DFT results

Within r2SCANh, orthorhombic Cs$_{2}$CuNbSe$_{4}$ [Fddd, No. 70] is found to have a lattice constant a of 5.800 Å, a lattice constant b of 14.749 Å and a lattice constant c of 25.770 Å. In experiments on it, a = 5.804, b = 14.486, c = 25.418 Å (293 K, diffraction, on the paper's own axes). Within SCAN, cubic LaOs$_{4}$Sb$_{12}$ [Im$\bar{3}$, No. 204] is found to have a net moment of 0.00 μB/atom. perovskite KNiF$_{3}$ [Pm$\bar{3}$m, No. 221] was studied in MS2, where its isotropic shear modulus equals 46.3 GPa, its isotropic Young's modulus equals 118 GPa, its isotropic Poisson's ratio equals 0.277, its elastic constant C11 equals 170 GPa, its elastic constant C12 equals 47.9 GPa and its elastic constant C13 equals 47.9 GPa. Experimentally, it has a shear modulus of 45.6 GPa (cubic perovskite, 298 K, Hill average of measured single-crystal elastic constants, ultrasonic pulse) and a Poisson's ratio of 0.273 (perovskite, 298 K, Hill average of measured single-crystal constants, ultrasonic pulse). zinc-blende BeSe [F-43m] was studied in r2SCAN+D4, where its calculated band gap equals 3.10 eV. As measured, BeSe (F-43m) has a band gap of 4.2 eV. rhombohedral Ca$_{2}$N [R$\bar{3}$m, No. 166] was studied in AM05, where its energy of formation equals -0.76 eV/atom. MoOCl2 [C2/m] was studied in B3LYP (remark: it relaxed far from the starting structure), where its spin moment of Mo equals 0.73 μB. ZnWO4 [P2/c] was studied in BLYP, where its electronic permittivity equals 5.11. Within HSE06 hybrid DFT, L12 Zr$_{3}$Al is found to have a net moment of 0.00 μB/atom. Within DFT (PBE), KNbO3 [Pm-3m] is found to have an elastic constant C33 of 380 GPa, an elastic constant C44 of 92.9 GPa and an elastic constant C66 of 92.9 GPa. In experiments on it, the C44 is 90 GPa (cubic perovskite). Within DFT-LDA, cubic FeV$_{2}$O$_{4}$ [Fd$\bar{3}$m, No. 227] is found to have a spin moment of Fe of 2.76 μB and a spin moment of V of 0.68 μB. Experiment gives it an ordered moment of 0.85 μB (spinel, for V). orthorhombic CoB [Pnma, No. 62] was studied in rev-vdW-DF2, where its energy of formation equals -0.40 eV/atom. Within r2SCAN meta-GGA, diaoyudaoite (NaAl$_{11}$O$_{17}$) is found to have a volume of 10.5 Å³/atom. When it is measured, the volume is 10.53 Å³/atom (diffraction).